## Li2GaAlO4 in C2/m
DFT (PBE) results
me*: 0.46 mₑ

## PtTe in No. 186
PET-OMat-S (machine-learned potential) results
average volume per atom: 27.4 Å3/atom
lab value: PtTe (P63/mmc): volume 19.93 Å³/atom (diffraction)

## Ag2Al3 in P-3m1, -4.5% uniaxial strain along [0001]
PET-OMat-S (machine-learned potential) results
average volume per atom: 18.0 Å3/atom

## TiTa5Al2C4 in No. 156
PET-MAD-S 1.6 (machine-learned potential) results
Hill shear modulus: 110.7 GPa
Young's modulus (Voigt–Reuss–Hill average): 271.5 GPa
elastic modulus C11: 292.3 GPa
elastic modulus C12: 88.11 GPa
elastic modulus C13: 120.4 GPa
elastic modulus C33: 248.1 GPa

## InAg3 in No. 225
DFT (LDA) results
remark: doubtful
mean magnitude of the group velocity on the Fermi surface: 13.63 10⁵ m/s

## MgCoO2 in No. 47
rigid-ion Morse (force field) results
average volume per atom: 9.5 Å3/atom

## Zn3In2S6 in No. 156, +1.2% biaxial strain in the (0001) plane
PBE+D3 results
strain energy: 2.227 meV/atom
direction-averaged in-plane stress σip (positive for tension): 1.371 GPa

## WS2, sheet, -2% biaxial strain in its plane
PBEsol+SOC results
ionization potential (IP): 5.53 eV

## MnIrB2P2 in No. 1, at 4 GPa
DFT (PBEsol) results
remark: doubtful: the cells may differ in a second way, such as a distortion that only some of them made, so their differences needn't come from the stated change
average volume per atom: 11.1 Å3/atom

## WNi in No. 123, +0.8% biaxial strain in the (001) plane
DFT (r2SCAN) results
remark: without LO-TO splitting
highest optical phonon frequency at Γ: 218 cm-1

## beta-Ge3N4 in P63/m, started as P63
DFT (PBE) results
computed direct band gap: 1.745 eV

## KCo4BiO7 in Cmc21
PBE+U results
highest spin moment of any atom: 2.640 μB

## LaNbO4 in P-4m2
PBE0@PBE results
computed energy gap: 4.08 eV
lab value: LaNbO4 (C2/c): optical gap 4.35 eV (from a fit that allows for excitons, at an unstated temperature, by diffuse reflectance, on a powder)

## Li3Zr2Ir3B in R3m, -0.75% uniaxial strain along [0001]
PET-OMAD-S (machine-learned potential) results
average volume per atom: 13.7 Å3/atom

## GeTi3O8 in No. 47
PW91 results
average volume per atom: 10.5 Å3/atom

## Al5B2P7 in No. 44, +1.5% biaxial strain in the (001) plane
DFT (PBE) results
computed energy gap: 0.84 eV

## pyrochlore Hg2Nb2O7, +1% biaxial strain in the (001) plane
MACE-MPA-0 (machine-learned potential) results
minimum optical phonon frequency ω_min at the Γ point (imaginary modes negative): -150.8 cm-1

## WMoTe4 in P-6m2, +1.6% uniaxial strain along [1-100], other dimensions held
rVV10 results
remark: without LO-TO splitting
highest optical phonon frequency at Γ: 270 cm-1

## Cd5ZnS6 in No. 156, +0.5% biaxial strain in the (0001) plane
CHGNet 0.3.0 (machine-learned potential) results
strain energy: 0.210 meV/atom
direction-averaged in-plane stress σip (positive for tension): 0.265 GPa

## NiAs in No. 216
DFT (PBEsol) results
remark: doubtful
mean magnitude of the group velocity on the Fermi surface: 6.325 10⁵ m/s

## Ag2Cu2PBr in No. 99, on the lattice of Ag2Cu2PCl
DFT (LDA) results
DOS within ~0.2 eV of EF: 0.138 states/eV per atom

## Cr3Fe3Sn2 in No. 187, +2% uniaxial strain along [0001]
DFT (PBE) results
DOS within ~0.2 eV of EF: 0.689 states/eV per atom
DOS spin polarization near EF: 20.02 %
highest spin moment of any atom: 2.254 μB
strain energy: 4.053 meV/atom
axial stress under uniaxial loading (tensile positive): 4.612 GPa

## SiO2 in No. 141
GW (G₀W₀@PBE) results
computed energy gap: 9.01 eV
lab value: SiO2 (phase not stated): band gap 9.0 eV (300 K)

## AuZn in Pm-3m, on the lattice of AuCd
DFT (PBE) results
DOS within ~0.2 eV of EF: 0.274 states/eV per atom
mean magnitude of the group velocity on the Fermi surface: 14.34 10⁵ m/s